According to GGA-PBEsol, Ta2Br (C2/m) (remark: without LO-TO splitting) has a highest phonon wavenumber at q = 0 (without LO–TO splitting) of 187 1/cm.
At the SevenNet-0 (machine-learned potential) level, CrAsO4 (Cmcm) (remark: not the ground state; without LO-TO splitting) shows a highest phonon wavenumber at q = 0 (without LO–TO splitting) of 815 1/cm.
According to GGA-PBE, MgSnN2 (R3m) (remark: without LO-TO splitting) has a highest phonon wavenumber at q = 0 (without LO–TO splitting) of 649 1/cm.
At the SevenNet-0 (machine-learned potential) level, Ni3PdGe4 (Pm) (remark: without LO-TO splitting) shows a highest phonon wavenumber at q = 0 (without LO–TO splitting) of 253 1/cm.
According to GGA-PBEsol, brookite TiO2 (Pbca) (remark: without LO-TO splitting) has a highest phonon wavenumber at q = 0 (without LO–TO splitting) of 842 1/cm. In experiments on TiO2 (rutile, P42/mnm), the highest zone-centre phonon is 826 cm⁻¹ (Raman-active B2g mode).
According to rev-vdW-DF2, 1T-PtSe2 (remark: without LO-TO splitting) has a highest phonon wavenumber at q = 0 (without LO–TO splitting) of 221 1/cm.
At the GFN1-xTB (tight binding) level, wurtzite InN (P63mc) (at 1.5 GPa) (remark: without LO-TO splitting) shows a highest phonon wavenumber at q = 0 (without LO–TO splitting) of 441 1/cm. In experiments on InN (F-43m), the highest zone-centre phonon is 457 cm⁻¹ (film, Raman scattering).
According to RPBE+D4, GaP (F-43m) (on the lattice of GaAs) (remark: without LO-TO splitting) has a highest phonon wavenumber at q = 0 (without LO–TO splitting) of 319 1/cm. In experiments on unstrained GaP (zinc blende, F-43m), the highest zone-centre phonon is 367 cm⁻¹ (Raman spectroscopy).
According to GGA-PBE, Sn2ZrBa3O9 (P-3m1) (remark: without LO-TO splitting) has a highest phonon wavenumber at q = 0 (without LO–TO splitting) of 737 1/cm.
According to SevenNet-l3i5 (machine-learned potential), ScCuO2 (R3m) (remark: without LO-TO splitting) has a highest phonon wavenumber at q = 0 (without LO–TO splitting) of 561 1/cm.
According to MACE-MPA-0 (machine-learned potential), CoRu7 (P4/mmm) (remark: without LO-TO splitting) has a highest phonon wavenumber at q = 0 (without LO–TO splitting) of 177 1/cm.
At the PET-MAD-S 1.6 (machine-learned potential) level, ordered Hg0.625Zn0.375S0.5Se0.5 (Cm) (remark: without LO-TO splitting) shows a highest phonon wavenumber at q = 0 (without LO–TO splitting) of 294 1/cm.